How well do first-principles methods describe Co5B2P (I4/mcm)?

Lattice constant a. Calculations give 5.279 Å with PBE. Measurements give 5.42 Å (powder).

Lattice constant c. Calculations give 10.5 Å with PBE. Measurements give 10.2 Å (powder).